According to PBE, an atomically thin sheet of PbSe (biaxial in-plane strain ε = +1.2%) has a direction-averaged hole mass mh (harmonic mean) of 0.145 m_e, a strain-induced change in total energy of 2.846 meV atom⁻¹ and a mean in-plane stress (σxx + σyy)/2 (negative in compression) of 0.804 N/m. In the lab, S (orthorhombic (rhombic), Fddd) at ambient pressure shows a highest zone-centre phonon of 477 cm⁻¹ (100 K, Raman-active Ag internal mode, Raman scattering). At the PBE+D4 level, S (P3₁21) (pressurized to 1.5 GPa) (remark: without LO-TO splitting) shows a highest phonon wavenumber at q = 0 (without LO–TO splitting) of 445 cm^-1. In experiments on Mg0.5Zn0.5O (alloy, P63mc), the band gap is 4.5 eV (film). At the HSE06@PBE level, ordered Mg₀.₅Zn₀.₅O (Pmma) (ε_biax = +1% in the (100) plane) shows a computed minimum direct band gap of 4.003 eV. At the PBEsol level, SnWO₅ (Pm) (remark: doubtful) shows a one-third of the trace of the high-frequency dielectric tensor of 5.838.